First-principles data

crystal, symmetry, case, theory, cell volume per atom [Å3/atom], observed
MgZnS₂, Pna2₁, -, r2SCAN+rVV10, 21, -
NdDyTe₂, R3̄m, -, r2SCAN+rVV10, 30, -
SmBiS₃, P2₁/m, -, r2SCAN+rVV10, 24, -
Hf₃TiN, C2/m, -, r²SCAN, 17, -
PbMg₃Zn₁₂Te₁₆, I4̄m2, -, HSEsol, 30, -
Gd₄SiI₅, C2/m, -, r²SCAN, 35, -
Mn₅Ir₂, C2/m, -, r²SCAN, 14, -
SrAu₂SiSe₄, I222, -, r2SCAN+rVV10, 26, -
Zr₈N₅, P4̄m2, -, r²SCAN, 15, -
Nb₁₆CoRu₈B₁₆, P1, non-spin-polarized, r²SCAN, 12, -
Ca₂Ac, P3̄m1, -, r²SCAN, 44, -
Zr₃NiGe₃, C2/m, -, r²SCAN, 17, -
Sc₃Hf₂Si₄, P4₁2₁2, -, r²SCAN, 18, -
Ca₁₆Al₂₄Cr₃WO₆₄, I4̄, -, r²SCAN, 15, -
V₆MnGe, Pm3̄, -, r²SCAN, 13, -
CuCd₂GaS₄, I4̄, -, r²SCAN, 22, -
Cu4CdZnSi2S8, P-42m, -, r²SCAN, 18, -
Li₂HfSe₃, C2/m, -, r2SCAN+rVV10, 20, -
orthorhombic holmium chromite, -, -, r2SCANh, 11, -
Ag₂PbHgTe₂Se₂, C2, -, HSE06+D3, 30, -
thorium dichloride, P6₃/mmc, -, r2SCAN+rVV10, 27, -
rocksalt scandium monoxide, -, -, r²SCAN, 11, -
Sc₃₂MgSb₃₁, Im3̄m, -, r²SCAN, 24, -
3R-molybdenum diselenide, -, -, r2SCAN+rVV10, 21, -
BaHg₃Bi₂, C2/m, -, r2SCAN+rVV10, 31, -
ThFeAl₄, Pmma, -, r²SCAN, 18, -
diopside-type CaMgGe₂O₆, -, -, r²SCAN, 12, -
kagome-staircase nickel orthovanadate, -, -, r2SCAN+U, 11, volume 10.65 Å³/atom (diffraction)
MoAl₅, P6₃22, -, r²SCAN, 15, volume 15.43 Å³/atom (diffraction)
La₂Ni₂Ir, Immm, -, r2SCAN+rVV10, 19, -
AgCdInS₃, Cc, -, r²SCAN, 25, -
CoNb2O6, P42/mnm, -, r2SCAN+rVV10, 11, CoNb2O6 (Pbcn): volume 11.32 Å³/atom (diffraction)